{"formula": "CoZn3", "sg": "I4/mmm", "xc": "PBEsol", "calculated electronic band gap [eV]": 0.00}
{"formula": "lithium cyanamide (Li2CN2)", "sg": "I4/mmm", "case": "+1% biaxial strain in the (001) plane", "xc": "r2SCAN", "calculated electronic band gap [eV]": 4.04}
{"formula": "MnPt2Al", "sg": "Cmmm", "case": "+3% biaxial strain in the (010) plane, other dimensions held", "xc": "HSE06", "remark": "not the ground state", "calculated electronic band gap [eV]": 0.00}
{"formula": "BaAg2MnS4", "sg": "I222", "case": "+2.25% shear strain between [001] and [100]", "xc": "HSE06", "calculated electronic band gap [eV]": 0.00}
{"formula": "C2H6Cl5TaTe", "sg": "Cmc21", "case": "+1.8% shear strain between [010] and [001]", "xc": "revPBE0", "calculated electronic band gap [eV]": 3.57}
{"formula": "Ga2Al4AsBi5", "sg": "P3m1", "case": "+2% biaxial strain in the (11-20) plane", "xc": "r²SCAN0", "remark": "doubtful", "calculated electronic band gap [eV]": 0.53}
{"formula": "MgCd4S3Te2", "sg": "R3m", "case": "on the lattice of MgZn4S3Te2", "xc": "HSE06", "calculated electronic band gap [eV]": 1.21}
{"formula": "1T-niobium ditelluride", "case": "-0.8% uniaxial strain along [11-20]", "xc": "HSE06+D3(BJ)", "calculated electronic band gap [eV]": 0.00, "measured": "unstrained NbTe2 (C2/m): band gap = 0 eV (a metal, no gap)"}
{"formula": "C6H4BBrO2", "sg": "C2/c", "case": "-2.25% biaxial strain in the (001) plane, other dimensions held", "xc": "rVV10", "calculated electronic band gap [eV]": 3.43}
{"formula": "CdSnGePAs", "sg": "P1", "xc": "optB86b-vdW", "calculated electronic band gap [eV]": 0.00}
{"formula": "PdTeO3", "sg": "P21/m", "xc": "evGW0@PBEsol", "calculated electronic band gap [eV]": 1.61}
{"formula": "Lu2ZnGe2", "sg": "Immm", "case": "on the lattice of Lu2ZnSi2", "xc": "optPBE-vdW", "calculated electronic band gap [eV]": 0.00}
{"formula": "ScTaN2O", "sg": "Fmmm", "xc": "r2SCAN", "calculated electronic band gap [eV]": 1.18}
{"formula": "Co4Fe", "sg": "R-3m", "xc": "HSE06", "calculated electronic band gap [eV]": 0.00}
{"formula": "Ba2CuO2F2", "sg": "I4/mmm", "case": "at 8 GPa", "xc": "r2SCAN", "calculated electronic band gap [eV]": 0.00}
{"formula": "Ni4AgPdSn8", "sg": "C2/m", "xc": "r²SCAN+rVV10", "calculated electronic band gap [eV]": 0.00}